YHf4Ru5 (P4/mmm) / DFT (r2SCAN) (remark: metallic, and in good metals electrons carry most of the heat) / bulk over shear modulus: 1.96 / longitudinal sound speed: 4.99 km/s / transverse sound speed: 2.75 km/s / mean sound speed: 3.06 km/s / Debye temperature: 352 K / minimum lattice thermal conductivity: 0.87 W/(m K)
intermetallic Rh$_{3}$PdAl$_{4}$ (No. 123) / DFT (r2SCAN) (remark: metallic, and in good metals electrons carry most of the heat) / bulk over shear modulus: 2.18 / longitudinal sound speed: 6.35 km/s / transverse sound speed: 3.39 km/s / mean sound speed: 3.78 km/s / Debye temperature: 473 K / minimum lattice thermal conductivity: 1.3 W/(m K)
CaPtAs (calcium platinum arsenide) (No. 109) / DFT (r2SCAN) (remark: metallic, and in good metals electrons carry most of the heat) / bulk over shear modulus: 2.78 / longitudinal sound speed: 4.17 km/s / transverse sound speed: 2.06 km/s / mean sound speed: 2.31 km/s / Debye temperature: 247 K / minimum lattice thermal conductivity: 0.60 W/(m K) [measured: Debye temperature 237 K (tetragonal noncentrosymmetric CaPtAs type, ceramic, calorimetric, low-temperature specific heat)]
FePt$_{5}$P (iron platinum phosphide) (No. 123) / DFT (r2SCAN) (remark: metallic, and in good metals electrons carry most of the heat) / bulk over shear modulus: 2.99 / longitudinal sound speed: 4.54 km/s / transverse sound speed: 2.19 km/s / mean sound speed: 2.46 km/s / Debye temperature: 297 K / minimum lattice thermal conductivity: 0.82 W/(m K)